DFT results

* α-copper(II) orthovanadate [P-1]: r2SCANh theoretical E_gap 2.61 eV; vs experimental value: band gap = 2.18 eV (powder, diffuse reflectance)
* orthorhombic AlRb2H2F3 [Cmmm]: r2SCAN incompressibility 26 GPa
* monoclinic ZnNa2Si3O8 [P21], wavelength: 193, thickness: 2000, diameter: 80, bias: 5, gap: HSE06, bands: semilocal, hole mobility: 0.27: HSE06, without spin-orbit coupling (remark: with an input set by hand) theoretical photodiode band gap 5.86 eV
* hexagonal BiInPt2 [P-6m2]: r2SCAN modulus of rigidity 40 GPa, Young's modulus E 108 GPa
* trigonal Mg4Bi2O9 [P-3c1]: AMSET without the carriers' screening of phonons (r2SCAN's bands fitted to HSE06's, with spin-orbit coupling) AMSET-calculated electron mobility μ_e at 900 K 14 cm²/(V s), (S²σ)_max (n-type, T = 900 K, AMSET) 2.7 μW/(cm K²), AMSET-predicted Seebeck coefficient α at 900 K for 10¹⁹ cm⁻³ electron doping -289 μV/K, maximum figure of merit zT under electron doping at 900 K using an assumed lattice thermal conductivity 0.21, μ_e (AMSET, 900 K, second-best axis) 14 cm²/(V s), inverse electron lifetime due to polar phonons in the impurity-free crystal at 900 K 297.7 per ps
* InS [Pnnm]: Boltzmann equation in r2SCAN fractional contribution of intermode tunnelling to κ_ph at T = 300 K from the phonon Boltzmann equation in r2SCAN 1.31 %, κ_ph anisotropy (most conductive over least conductive direction) at T = 300 K in r2SCAN 2.86, smallest principal value of the lattice thermal conductivity tensor at 300 K calculated with the r²SCAN functional 3.08 W/(m K), mean phonon Γ/ω (r2SCAN, 300 K) 1.7 %, r2SCAN BTE lattice thermal conductivity at 300 K, averaged over x, y and z 6.12 W/(m K)
* cubic AgSe2 [Pa-3]: r2SCAN+rVV10 modulus of rigidity 20 GPa, Young's modulus E 54 GPa
* tetragonal Fe4LaRbAs4 [P4/mmm]: r2SCAN incompressibility 52 GPa
* tetragonal BeAg2SiS4 [I-4]: r2SCAN+rVV10 net magnetization 0.00 μB per atom
* orthorhombic SnTlY [Cmcm]: r2SCAN+rVV10 ρ_calc 8.62 g/cm³, ΔE vs. competing phases 54 meV atom⁻¹, energy of cohesion 3.93 eV per atom, DOS(E_F) 0.53 per eV per atom
* monoclinic Bi2Sr2O2Se3 [C2/m]: r2SCAN+rVV10 ρ_calc 6.56 g/cm³, ΔE vs. competing phases -42 meV atom⁻¹, energy of cohesion 4.25 eV per atom
* cubic PtP3 [Im-3]: r2SCAN theoretical E_gap 0.00 eV
* monoclinic Ti2O9P2 [C2/m]: r2SCAN incompressibility 104 GPa
* Y2ZrO5 [C2/c]: r2SCAN modulus of rigidity 53 GPa, Young's modulus E 142 GPa
* monoclinic nitrosyl bromide [P21/c]: rev-vdW-DF2 ρ_calc 2.98 g/cm³, ΔE vs. competing phases 169 meV atom⁻¹
* monoclinic ZnCu2SiSeS3 [Cm], (221) slab: r2SCAN specific surface energy 0.55 J/m^2